Calculated properties

Compound; Space group; System; measured; Functional; Volume [Å³/atom]
vanadium monoselenide (VSe); R3̄m, #166; -; VSe (P63/mmc): volume = 16.59 Å³/atom (diffraction); r²SCAN+rVV10; 18.6
V₃FeCo₄; Im3̄m, #229; -; -; r²SCAN+rVV10; 11.8
CrFeAl₂; Fm3̄m, #225; -; -; r2SCAN meta-GGA; 12.8
Ga₄Ti₃O₁₂; P1, #1; spin-unpolarized; -; r²SCAN+U; 11.2
K₂Hg(TeO₃)₂; P1̄, #2; -; -; r2SCAN meta-GGA; 18.3
alpha-Sr2CrO4; I4/mmm; -; Sr2CrO4 (Pna21): volume = 14.80 Å³/atom (diffraction); r²SCANh; 12.9
Zr₂Mo₂Si; P1̄, #2; -; -; r2SCAN meta-GGA; 18.1
Fe2TiO5; C2/c; -; volume = 10.43 Å³/atom (diffraction); r²SCAN+U; 10.5
K₂Nb₄O₁₁; P1, #1; -; -; DFT (PBEsol); 12.5
Sr3AgOsO6; R-3c; -; -; r2SCAN meta-GGA; 14.4
zinc-blende CoO; F-43m; -; CoO (Fm-3m): volume = 9.68 Å³/atom (diffraction); r²SCAN+U+rVV10; 11.7
VAu; P4/nmm, #129; -; -; r2SCAN meta-GGA; 16.0
Ba₂WS₅; P2₁/c, #14; -; -; r2SCAN meta-GGA; 31.5
SrCa₄Si₂; Pmc2₁, #26; -; -; r2SCAN meta-GGA; 31.4
BiScTe₃; P2₁/m, #11; -; -; r²SCAN+rVV10; 32.9
FeCoAg₂; P4/nmm, #129; -; -; r2SCAN meta-GGA; 14.3